Computed values

rock-salt ZnO [Fm-3m, cubic], uniaxial strain ε = -0.5% along [111] / PBEsol+D3(BJ) / energy relative to the unstrained cell: 0.182 meV/atom / uniaxial stress, positive in tension: -1.104 GPa
C4H6N2S2Ge [Pmmn, orthorhombic], in the C4H6N2S2Sn lattice / rVV10 / calculated smallest direct gap: 3.071 eV
CdAl2SnO6 [P-3m1, trigonal], under biaxial strain of +1% in the (0001) plane / r²SCAN+D3(BJ) / calculated band gap: 0.00 eV
Ba2CaS3 [P-3m1], on the lattice of Ba2SrS3 / DFT-HSE06 / calculated band gap: 3.17 eV
InPS3Se [P1, triclinic] / DFT-PBEsol / volume: 24.7 Å³/atom
Nb5W4Mo [P4/mmm, tetragonal] / SevenNet-l3i5 (machine-learned potential) / lowest optical phonon at the zone centre (negative if imaginary): 42.74 cm⁻¹
Zr2Sc4FeAs2 [Amm2] / SevenNet-0 (machine-learned potential) (remark: doubtful: it relaxed to a cell whose proportions differ from the given one's by over 8%) / shear modulus (Hill average): 24.68 GPa / Young's modulus (Hill average): 68.18 GPa / Poisson's ratio (Hill average): 0.381 / longitudinal speed of sound in a polycrystal: 4.878 km/s / transverse speed of sound in a polycrystal: 2.138 km/s / elastic Debye temperature: 267.4 K
Ru3Ni5 [Cmmm, orthorhombic] / SevenNet-l3i5 (machine-learned potential) / lowest optical phonon at the zone centre (negative if imaginary): 105.0 cm⁻¹
Pr2Fe2O3Se2 [I4/mmm, tetragonal] / DFT-PBEsol / lattice constant a: 3.938 Å / lattice constant c: 17.91 Å / density: 7.170 g/cm³ / mean distance to the nearest neighbour: 2.267 Å; vs experimental value: a = 4.044 Å (powder, 295 K, X-ray Rietveld refinement)
GeC2O4 [C2/c, monoclinic] / r²SCAN+rVV10 (remark: doubtful) / hole mass (harmonic mean over directions): 1.755 m_e
Mg2V2O7 [P-1, triclinic], uniaxial strain ε = +1% along [010] / DFT-r2SCAN / volume: 12.1 Å³/atom; vs experimental value: unstrained Mg2V2O7 (P-1): volume 12.13 Å³/atom (diffraction)
Ti10Zn8AlGa [I4/mmm] / DFT-PBEsol / density of states within about 0.4 eV of the Fermi level: 0.952 states/eV per atom
Ba2TlNbO6 [R-3, rhombohedral], uniaxial strain ε = +1.6% along [0001] / DFT-PBEsol / mean electron effective mass: 0.36 m_e
Ba4ZnAg2Al [C2, monoclinic] / MACE-MPA-0 (machine-learned potential) / volume: 36.8 Å³/atom
cristobalite-type GeO2 [P4_12_12, tetragonal] / DFT-PBEsol (remark: without LO-TO splitting) / highest zone-center phonon frequency: 909 cm-1; vs experimental value: GeO2 (rutile-type, P42/mnm): highest zone-centre phonon 873 cm⁻¹ (300 K, micro-Raman spectroscopy)
Ta6Zr6PdPt3 [R3, rhombohedral] / DFT-r2SCAN / formation energy: -0.44 eV/atom